Rh0.746Pd0.254 (space group Fm-3m, No. 225), statistically disordered mixed crystal by r²SCAN → ΔEf 0.06 eV/atom
gallium(III) telluride (space group Cc, No. 9), tellurium-site vacancy (VTe), Wyck. 4a, frac. coords. 0.13 0.42 0.36 by r2SCAN+rVV10 with HSE06 band edges → free-to-bound emission linewidth at 300 K (hole capture in charge state -1) 0.29 eV
IGZO (space group P2/m, No. 10), indium-site vacancy paired with substitutional hafnium on the indium site (VIn–HfIn), chemically ordered alloy by PBE0 (remark: Hf_In–v_In can rearrange into a lower defect) → pairing energy (Hf_In^{•} + V_In′′ ⇌ (Hf_In–V_In)′, positive means attraction) 1.17 eV, pairing energy (Hf_In^{•} + V_In′′′ ⇌ (Hf_In–V_In)′′, positive means attraction) 1.38 eV
monoclinic arsenic triselenide (space group P2_1/c, No. 14) by r2SCAN+rVV10 → ΔEf -0.14 eV/atom [measured: formation enthalpy -85.9 kJ/mol, or -0.178 eV per atom (at 298 K, by fluorine combustion calorimetry)]
Li3Ga2(0001) (space group R-3m, No. 166), terminated by a half layer of Li, with Li and Ga beneath by r²SCAN → specific surface energy 0.71 J/m2
α-alumina (space group R-3c, No. 167), substitutional zirconium on the aluminum site paired with substitutional silicon on the aluminum site (ZrAl–SiAl) by HSE06 → defect magnetic moment μ in the q = +2 state 0 μ_B, defect magnetic moment μ in the q = 0 state 0 μ_B, defect magnetic moment μ in the q = -2 state 0 μ_B
Hf5Al3N (space group P63/mcm), (10-11) surface, ending in half a plane of HfAl over HfAl and Hf by r²SCAN → shift of the outer Hf atoms toward the vacuum, relative to the slab midplane -0.38 Å, shift of the outer Al atoms toward the vacuum, relative to the slab midplane -0.12 Å
orthorhombic cesium sulfate, cesium-site vacancy (VCs), 4c site (0.33, 0.25, 0.91), most favorable growth conditions for this defect by r2SCAN with HSE06 band edges (remark: further charges may be stable) → E_form (EF at midgap) -0.95 eV
monoclinic copper(II) fluoride(11-1) (space group P2_1/c, No. 14), F-terminated, with F and 2 Cu beneath, from the bulk band edges by r²SCAN → electron affinity (EA) 5.89 eV
beta-Ba3Y(BO3)3(31-42), terminated by Ba (out of Ba3B3O4), with O, a half layer of O, a half layer of O, Ba2B3O4 (out of Ba3B3O4) and O beneath, from the bulk band edges by HSE06 → electron affinity (EA) -0.74 eV
BaSn0.095Zr0.905O3 (space group Pm-3m, No. 221), statistically disordered mixed crystal by r²SCAN → average volume per atom 14.8 Å³ per atom
rhombohedral bismuth triiodide (space group R-3, No. 148), substitutional lead on the bismuth site (PbBi), atomic chemical potentials pinned by the products of host decomposition by r2SCAN+rVV10 with HSE06 band edges → formation energy in the -1 charge state with the Fermi level at the valence band maximum 2.02 eV
lanthanum indate(10-11) (space group P6_3/mmc, No. 194), terminated by a half layer of La, with 2 O beneath, from the bulk band edges by r²SCAN → ionization potential 4.94 eV
CuAu-ordered Ga2AsP (space group P-4m2), interstitial H by HSE06 → (+/-) level relative to the valence band maximum 1.13 eV, (+/-) level's depth below the conduction band minimum 0.76 eV
Ge3SeS2 (space group P21/m), (001) surface, ending in S over Ge, from the bulk band edges by HSE06 → ionization potential 5.26 eV
monoclinic hafnium oxide (space group P2_1/c, No. 14), substitutional strontium on the hafnium site paired with substitutional lutetium on the hafnium site (SrHf–LuHf) by HSE06 (remark: the host may rearrange around Lu_Hf–Sr_Hf(0); the host may rearrange around Sr_Hf(+1)) → pairing energy (Lu_Hf′ + Sr_Hf^{•} ⇌ (Lu_Hf–Sr_Hf)^{×}, positive means attraction) 0.80 eV
TiNbO4(001) (space group Cm, No. 8), terminated by a half layer of Ti, with O beneath by r²SCAN → avg. surface energy γs 1.28 J/m2, azimuthally averaged mean surface stress (tensile > 0) -0.5 N/m
ZnAl2GeN4(110) (space group I-42m, No. 121), ZnGeN2-terminated, with N beneath, from the bulk band edges by HSE06 → ionization potential 6.91 eV
La2Sb0.75Bi0.25 (space group I4/mmm, No. 139), statistically disordered mixed crystal by r2SCAN+rVV10 → site-averaged size of the atomic-sphere spin moment on lanthanum 0.18 μ_B
Nb2Rh2GaSb (space group I-42d), (001) surface, ending in half a plane of Rh over Nb2GaSb, from the bulk band edges by r²SCAN → ionization potential 4.37 eV
Gd3Y13O24(110) (space group C2, No. 5), Y-terminated, with GdY2O6 beneath, from the bulk band edges by r²SCAN → ionization potential 4.95 eV
Na4Ag2BiP (space group Amm2), neutral P vacancy, P-rich by r²SCAN → energy of formation with atoms fixed at their unrelaxed positions 2.60 eV
tetragonal CsAuI3 perovskite (space group I4/mmm), (101) surface, ending in half a plane of Au over I by r2SCAN+rVV10 → average surface stress (fxx + fyy)/2 (positive in tension) 0.2 N/m
ternary skutterudite Rh2Ge3Se3(01-12) (space group R-3, No. 148), Se-terminated, with 2 Ge beneath and, on the other side, Ge-terminated, with Ge2Se2 beneath by r²SCAN → avg. surface energy γs 1.11 J/m2, azimuthally averaged mean surface stress (tensile > 0) 0.2 N/m
Mg2Cd3Se5 (space group I-4m2) by r2SCAN+rVV10 with HSE06 band edges → p-type doping limit above the VBM 0.06 eV, n-type Fermi-level limit below the conduction band edge -0.56 eV
YGaF6(110) (space group Fm-3m, No. 225), terminated by 2 F, with YGaF2 beneath, from the bulk band edges by r²SCAN → ionization potential 10.68 eV
Y0.5Sc1.5Si2O7 (space group C2/m), random alloy by HSE06 → computed bandgap 6.41 eV
Sr4As2O (space group I4/mmm), interstitial H by HSE06 → (+/-) level relative to the valence band maximum 0.94 eV, (+/-) level's depth below the conduction band minimum 0.89 eV
Ni5InP(101) (space group P4/mmm, No. 123), terminated by a half layer of Ni, with Ni and Ni beneath by r²SCAN → shift of the outer Ni atoms toward the vacuum, relative to the slab midplane -0.27 Å
MgTi3N4 (space group Cmmm), (201) surface, ending in MgTi3N4 over MgTi3N4 by r²SCAN → specific surface energy 1.40 J/m2
LaAsO(100) (space group P2_1/m, No. 11), La-terminated, with O beneath by r²SCAN → vacuum work function 2.77 eV
InAlP2 (space group P-4m2, No. 115), substitutional silicon on the aluminum site (SiAl) by HSE06 (remark: further charges may be stable) → (+/0) level relative to the valence band maximum 2.22 eV, (+/0) level's depth below the conduction band minimum 0.05 eV